| formula | symmetry | system | experimental value | functional | remark | result |
|---|---|---|---|---|---|---|
| tetragonal NaMnSb | P4/nmm | - | a = 4.447 Å (powder, 24 K, neutron diffraction), density = 4.39 g/cm³ (Cu2Sb type, measured density) | DFT (PBEsol) | not the ground state | lattice constant a 4.326 Å; c-axis length 7.371 Å; ρ_calc 4.808 g/cm^3; average distance from each atom to its closest neighbor 2.855 Å; shortest interatomic contact 2.679 Å |
| monoclinic Ga3Al2As5 | Cm | - | - | DFT (PBE) | - | lattice constant a 7.044 Å; lattice parameter b 20.35 Å; c-axis length 4.069 Å |
| orthorhombic FeCoB2 | Pmn21 | - | - | DFT (PBE) | - | lattice constant a 2.991 Å; lattice parameter b 5.318 Å; c-axis length 3.956 Å; ρ_calc 7.199 g/cm^3; average distance from each atom to its closest neighbor 1.959 Å; shortest interatomic contact 1.810 Å |
| monoclinic LiSbS2 | C2/c | - | a = 8.021, b = 7.924, c = 6.699 Å (293 K, powder X-ray diffraction, on the paper's own axes) | DFT (PBEsol) | - | lattice constant a 7.588 Å; lattice parameter b 7.593 Å; c-axis length 6.650 Å; ρ_calc 4.068 g/cm^3; average distance from each atom to its closest neighbor 2.629 Å; β (conventional cell) 124.7 deg |
| orthorhombic TiPN3 | Amm2 | Sb replacing Ti, 1 out of 6 | - | DFT (r2SCAN) | - | lattice constant a 2.842 Å; lattice parameter b 5.359 Å; c-axis length 8.452 Å; average distance from the impurity site to the 5 nearest atoms 2.027 Å; change in cell volume per atom 1.194 % |
| CsLaAsCl | R3m | S substituting for Cl, 1 in 7 | - | DFT (PBEsol) | - | lattice constant a 4.422 Å; c-axis length 24.43 Å; average distance from the impurity site to the 3 nearest atoms 2.909 Å; change in cell volume per atom -0.619 % |
| bcc iron | Im-3m | substitutional Mn atom, 1 out of 32 | - | DFT (PBEsol) | - | lattice constant a 2.786 Å; average distance from the impurity site to the 8 nearest atoms 2.404 Å; change in cell volume per atom -0.057 % |
| tetragonal SrPd2Ge2 | I4/mmm | Si replacing Ge, 1 out of 10 | - | DFT (r2SCAN) | - | lattice constant a 4.387 Å; c-axis length 10.27 Å; average distance from the impurity site to the 5 nearest atoms 2.463 Å; change in cell volume per atom -0.721 % |
| monoclinic InGaSb2 | C2 | Se replacing Sb (site 1 of 6), doped with 5.56% selenium | - | DFT (PBEsol) | - | lattice constant a 14.08 Å; lattice parameter b 6.318 Å; c-axis length 8.930 Å; average distance from the impurity site to the 4 nearest atoms 2.696 Å; change in cell volume per atom -0.069 % |
| rhombohedral Mg2AsI | R3m | - | - | DFT (PBEsol) | - | lattice constant a 4.420 Å; c-axis length 22.13 Å; ρ_calc 3.332 g/cm^3; average distance from each atom to its closest neighbor 2.609 Å; shortest interatomic contact 2.470 Å |
| cubic Cr3Ga | Pm-3n | Ge replacing Ga, 1 out of 8 | - | DFT (PBEsol) | - | lattice constant a 4.535 Å; average distance from the impurity site to the 12 nearest atoms 2.535 Å; change in cell volume per atom 0.114 % |
| Ru2CoSn | Fm-3m | - | - | DFT (PBEsol) | - | lattice constant a 6.114 Å; ρ_calc 11.04 g/cm^3; average distance from each atom to its closest neighbor 2.647 Å; shortest interatomic contact 2.647 Å |
| orthorhombic BST50 (BaSrTi2O6) | Amm2 | N replacing O (site 4 of 4), doped with 8.33% nitrogen | - | DFT (PBEsol) | - | lattice constant a 3.910 Å; lattice parameter b 7.910 Å; c-axis length 8.077 Å; average distance from the impurity site to the 2 nearest atoms 1.985 Å; change in cell volume per atom 1.427 % |
| monoclinic WMoSe4 | Cc | - | - | PBE+D3(BJ) | - | lattice constant a 13.26 Å; lattice parameter b 6.571 Å; c-axis length 5.691 Å; ρ_calc 8.328 g/cm^3; average distance from each atom to its closest neighbor 2.531 Å; β (conventional cell) 106.6 deg |
| rhombohedral La2IrAgSb2 | R3m | - | - | DFT (PBE) | - | lattice constant a 4.758 Å; c-axis length 25.69 Å; ρ_calc 8.124 g/cm^3; average distance from each atom to its closest neighbor 2.825 Å; shortest interatomic contact 2.665 Å |
| chalcopyrite NaPN2 | - | Sb replacing P, 1 out of 8 | - | DFT (PBEsol) | - | lattice constant a 5.022 Å; c-axis length 7.208 Å; average distance from the impurity site to the 4 nearest atoms 1.961 Å; change in cell volume per atom 5.107 % |